Simulation summary

With r2SCANh, we obtain for monoclinic HfSnO4 [P2/c] a calculated least direct gap of 5.19 eV, a density of 8.33 g/cm³ and an energy above competing phases of 30 meV/atom.
Calculations on triclinic Na6Si2O7 [P1] with HSE06 yield a calculated least direct gap of 4.81 eV.
Calculations on KMn4P3 [P4/mmm] with HSE06 yield a calculated least direct gap of 1.10 eV.
With r2SCAN+rVV10, we obtain for hexagonal RbLuMg3Se5 [P6_3mc] a calculated least direct gap of 2.84 eV.
With HSE06, we obtain for alpha-PbSnF4 a calculated least direct gap of 4.46 eV. In the lab, PbSnF4 (fluorite, Fm-3m) shows a band gap of 3.5 eV (quenched to room temperature).
With HSEsol, we obtain for hexagonal NaBeSb [P-6m2] a calculated least direct gap of 1.91 eV, a density of 3.66 g/cm³ and an energy above competing phases of 29 meV/atom. Experimentally, NaBeSb (Ni2In type, P63/mmc) has a density of 3.71 g/cm³ (directly measured density).
Calculations on RbAuO2 [C2/c] with r2SCANh yield a calculated least direct gap of 3.28 eV, a density of 5.90 g/cm³ and an energy above competing phases of 8 meV/atom. Measurements on RbAuO2 (KCuO2 type, Cmcm) find a density of 6.2 g/cm³ (X-ray diffraction).
With HSE06, we obtain for ReTeS [F-43m] a calculated least direct gap of 1.16 eV.
With HSE06, we obtain for Zr6CI12 [R-3] a calculated least direct gap of 0.71 eV.
Calculations on Rb2SmScSe4 [R-3m] with HSE06 (remark: 4f levels left out) yield a calculated least direct gap of 3.09 eV.
Calculations on monoclinic Sb2Se2S [P2_1/m] with r2SCAN yield a calculated least direct gap of 1.25 eV. As measured, Sb2Se2S (alloy, Pnma) has a band gap of 1.25 eV (nanostructure, optical absorption).
With HSE06, we obtain for monoclinic NaAg3O4 [C2/m] a calculated least direct gap of 0.76 eV.
With HSE06, we obtain for monoclinic Ca2C3 [C2/m] a calculated least direct gap of 1.99 eV.
Calculations on CaCo4O5 [C2/m] with r2SCAN+U yield a calculated least direct gap of 2.80 eV.
Calculations on tetragonal SiO2 [P-4m2] with r2SCAN yield a calculated least direct gap of 6.47 eV. In experiments on SiO2 (P42/mnm), the optical gap is 8.75 eV (single crystal, 290 K, optical absorption threshold).
With HSE06, we obtain for Na5ScO2F4 [P-3m1] a calculated least direct gap of 6.13 eV.
Calculations on monoclinic YZrI6 [P2/m] with HSE06 yield a calculated least direct gap of 1.10 eV.
With HSE06, we obtain for rhombohedral LiSbS2 [R-3m] a calculated least direct gap of 1.44 eV.
With HSE06, we obtain for tetragonal RbSb2O5F [I4_1md] a calculated least direct gap of 3.36 eV.
Calculations on monoclinic LiFe2F6 [C2/m] with PBE yield a calculated least direct gap of 0.61 eV.
With HSE06, we obtain for tetragonal AgBe2AlTe4 [I-4] a calculated least direct gap of 2.35 eV, a density of 5.26 g/cm³ and an energy above competing phases of 38 meV/atom.
With PBE, we obtain for α-RbCrCl3 a calculated least direct gap of 0.12 eV.
With r2SCAN+U, we obtain for rhombohedral MgFe2TiO6 [R3] a calculated least direct gap of 2.59 eV.
With r2SCANh, we obtain for rhombohedral TlInO2 [R-3m] a calculated least direct gap of 2.08 eV and a density of 9.51 g/cm³.
Calculations on PdGeS [Pca21] with HSE06 yield a calculated least direct gap of 0.98 eV.
With HSE06, we obtain for triclinic SrCa2WO6 [P-1] a calculated least direct gap of 4.78 eV and a calculated band gap with spin-orbit coupling of 4.72 eV.
Calculations on Li2PdSe2 [Immm] with HSE06 yield a calculated least direct gap of 1.45 eV.
With HSE06, we obtain for rhombohedral Ca2AlVO6 [R-3] a calculated least direct gap of 2.93 eV.
With HSE06, we obtain for Li3AlH6 [R-3] a calculated least direct gap of 4.92 eV.
With HSE06, we obtain for tetragonal KMgAlF6 [P4mm] a calculated least direct gap of 8.92 eV.
Calculations on monoclinic MnTiO(PO4) [C2/c] with r2SCAN yield a calculated least direct gap of 0.94 eV.
Calculations on NaLuO2 [R-3m] with HSE06 yield a calculated least direct gap of 5.49 eV, a density of 7.22 g/cm³ and an energy above competing phases of -131 meV/atom.